Task: estimate the DFT (PBE) result for monoclinic Rh₃Al₄ (Cm).
Answer: cell volume per atom 15.2 A^3/atom

Task: estimate the PET-OMat-S (machine-learned potential) result for trigonal Ca₃SiS (P3m1).
Answer: cell volume per atom 29.1 A^3/atom

Task: estimate the GW (G0W0 from PBE) result for orthorhombic Sn₂SSe (Pmn2₁) (+2% biaxial strain in (010), no Poisson relaxation).
Answer: calculated band gap 1.15 eV

Task: estimate the DFT (PBE) result for PtSn4 (Ccce) (-1.5% uniaxial strain along [001]).
Answer: density of electronic states g(E) within roughly 0.2 eV on either side of the Fermi level 0.350 states/eV per atom

Task: estimate the DFT (PBEsol) result for orthorhombic CuGaAl (Fmmm).
Answer: cell volume per atom 14.7 A^3/atom

Task: estimate the DFT (PBE) result for rhombohedral InNbS₄ (R-3m) (external pressure of 10 GPa) (remark: doubtful).
Answer: density of electronic states g(E) within roughly 0.2 eV on either side of the Fermi level 0.480 states/eV per atom

Q: What does DFT (PBEsol) give for CdHfAs2O8 (I-4m2) (-2.4% biaxial strain in the (001) plane) (remark: doubtful)?
A: The strain-induced change in total energy is 12.55 meV/atom.

Task: estimate the PET-OMAD-S (machine-learned potential) result for γ-TaNO (under biaxial strain of -1.6% in the (001) plane).
Answer: strain-induced change in total energy 10.40 meV/atom and average in-plane stress (σxx + σyy)/2 (tensile > 0) -7.904 GPa

Q: What does GW (G0W0 from LDA) give for tetragonal H (I4/mmm)?
A: The calculated min. direct gap is 15.22 eV.
In experiments on H2 (solid, P63/mmc), the optical gap is 10.9 eV (electronic excitation threshold at zero pressure).

Task: estimate the DFT (PBE) result for orthorhombic W₃MoS₈ (Imm2) (under biaxial strain of +2% in the (010) plane).
Answer: calculated min. direct gap 1.424 eV
In the lab, Mo0.25W0.75S2 (alloy, P63/mmc) shows a band gap of 2.27 eV (1 layer, 300 K, scanning tunnelling spectroscopy).

Q: What does PBEsol0 give for Y2CdSe4 (Fd-3m) (at 2 GPa)?
A: The calculated min. direct gap is 2.021 eV.

Q: What does DFT (PBEsol) give for cubic PbHfO3 (Pm-3m)?
A: The ΔHf is -2.53 eV/atom.

Task: estimate the PET-OMAD-S (machine-learned potential) result for Ag3Cu3Sn2 (Pm).
Answer: ΔHf 0.02 eV/atom

Task: estimate the PET-MAD-S 1.6 (machine-learned potential) result for In2GaP2Bi (P3m1).
Answer: second-order elastic constant C44 24.72 GPa, Hill-averaged Poisson ratio 0.284, polycrystalline P-wave velocity 4.032 km s⁻¹, shear sound speed (polycrystalline) 2.215 km s⁻¹ and θD from the mean sound velocity 243.2 K

Q: What does MACE-MPA-0 (machine-learned potential) give for Zr6AlSiC4 (P-6m2)?
A: The ΔHf is -0.78 eV/atom.

Task: estimate the SevenNet-l3i5 (machine-learned potential) result for In3AlN4 (Pm).
Answer: Hill shear modulus 60.54 GPa, Hill Young's modulus EH 159.0 GPa, Hill-averaged Poisson ratio 0.313, Vickers hardness predicted by an empirical model 9.141 GPa, polycrystalline P-wave velocity 6.049 km s⁻¹ and shear sound speed (polycrystalline) 3.156 km s⁻¹

Q: What does r2SCAN meta-GGA give for tetragonal KMgP (P4/nmm)?
A: The me* is 0.24 mₑ.

Task: estimate the DFT-LDA result for vacancy-ordered double perovskite Cs₂PtI₆ (remark: doubtful: the gap is so narrow that the bands may be crossed or inverted).
Answer: calculated band gap 0.09 eV
Experiment gives Cs2PtI6 (Fm-3m) an optical gap of 1.3 eV (powder, UV-vis-NIR with integrating sphere).

Task: estimate the DFT-LDA result for rhombohedral InGaAsSb (R3m) (under biaxial strain of +2% in the (0001) plane).
Answer: cell volume per atom 28.6 A^3/atom

Q: What does DFT (PBEsol) give for Pb2TeSeO6 (Pm)?
A: The ΔHf is -1.13 eV/atom.

Q: What does DFT (PBEsol) give for CaCu5-type GdCu₅ (-1% [11-20] uniaxial strain)?
A: The mean ε_trans is 0.359 %.

Task: estimate the DFT (PBE) result for monoclinic HfTi₃Ge₂Si₆ (P2).
Answer: density of electronic states g(E) within roughly 0.4 eV on either side of the Fermi level 0.363 states/eV per atom

Q: What does r2SCAN meta-GGA give for HfMo2CN2 (P3m1) (at 2 GPa)?
A: The density of electronic states g(E) within roughly 0.4 eV on either side of the Fermi level is 0.428 states/eV per atom.

Q: What does GW (G0W0 from PBEsol) give for trigonal MgZn₃O₄ (P3m1)?
A: The calculated band gap is 2.54 eV.
Experiment gives MgZn3O4 (alloy, P63mc) a band gap of 3.83 eV (film, optical absorption).